Computed values

NaAg₂Cl₃ [I4/mmm] was studied in AM05 (remark: doubtful: it includes the strain energy of another functional's geometry), where its formation energy equals -0.9 eV/atom.

Within r2SCAN, Sn replacing Al (site 4 of 4) in MnAl₅ [P2₁/m] (on 1 of 30 sublattice sites) is found to have a substitution energy of 0.5 eV.

Within HSE06, Au₃Cu₄ [Fmmm] is found to have a calculated band gap of 0.0 eV.

Within HSE06, the (001) surface of V₂Mo₅ [C2/m] (6.8 Å thick film) is found to have a work function of 3.7 eV.

Ca₂MgS₃ [Immm] was studied in r2SCAN (remark: doubtful), where its mean electron effective mass equals 0.44 m_e.

BaCaZn [I4mm] was studied in LDA, where its elastic constant C13 equals 20.73 GPa, its elastic constant C33 equals 36.36 GPa, its elastic constant C44 equals 17.93 GPa, its Poisson's ratio (Hill average) equals 0.263, its longitudinal speed of sound in a polycrystal equals 3.361 km/s and its transverse speed of sound in a polycrystal equals 1.907 km/s.

Within r2SCAN, the (111) surface of Ti₂Co₆B [Fm-3m] (16.7 Å thick film) (remark: doubtful) is found to have a net magnetic moment of 0.4 μB/atom.

WMoGe2Si2 [P4/mmm] was studied in rev-vdW-DF2 (remark: doubtful: it includes the strain energy of another functional's geometry), where its formation energy equals -0.1 eV/atom.

Ni₈Zr₅Ti₃ [I4/mmm] was studied in SevenNet-l3i5 (machine-learned potential), where its shear modulus (Hill average) equals 19.11 GPa, its Young's modulus (Hill average) equals 54.68 GPa, its elastic constant C11 equals 160.3 GPa, its elastic constant C12 equals 128.1 GPa, its elastic constant C13 equals 114.4 GPa and its elastic constant C33 equals 157.3 GPa.

Within r2SCAN, the neutral Te vacancy in Sr₄SbTe₃ [Pm-3m] (relative to the pure elements, supercell of 32 atoms) is found to have a formation energy of 2.0 eV.

The (001) surface of Pb₂SO₄F₂ [C2/c] (16.4 Å thick film) was studied in HSE06, where its surface energy equals 0.2 J/m2.

Experimentally, MgV2O4 (Fd-3m) has an ordered moment of 0.47 μB (for V, the component along c, at a low temperature, by neutron diffraction, on a single crystal). Within MS-PBEl, cubic spinel MgV₂O₄ (remark: not the ground state) is found to have a density of states within about 0.4 eV of the Fermi level of 0.483 states/eV per atom, a spin polarisation near the Fermi level of 99.21 % and a largest spin moment on one atom of 1.855 μB.